Computed values

compound, space group, functional, result
rhombohedral La₃CNCl₂, R3m, HSE06, calculated band gap 0.8 eV
tetragonal AcMgSi, P4/nmm, r2SCAN, formation energy -0.5 eV per atom
tetragonal La₅Os₂Si₂Sb₂O₃Br, P4mm, r2SCAN+rVV10, formation energy -2.1 eV per atom
HgMn6O13, P-1, r2SCAN+U, average volume per atom 12 Å3/atom
triclinic CsMg₂RhTa₃O₁₁(OH), P1̄, r2SCAN, bulk modulus K 109 GPa
monoclinic Zr₆N₅, C2/m, r2SCAN, bulk modulus K 226 GPa
monoclinic Sr₂LaAlO₅, P2₁/c, an estimate of Ce³⁺'s light (PBEsol ΔSCF and a learned potential's force constants), predicted Stokes shift ΔS of the Ce³⁺ activator 0.22 eV; estimated bandwidth of each component of the Ce³⁺ emission doublet at room temperature 195 meV
hexagonal Zn₂Ti₅O₁₂, P6₃mc, HSE06, average volume per atom 11 Å3/atom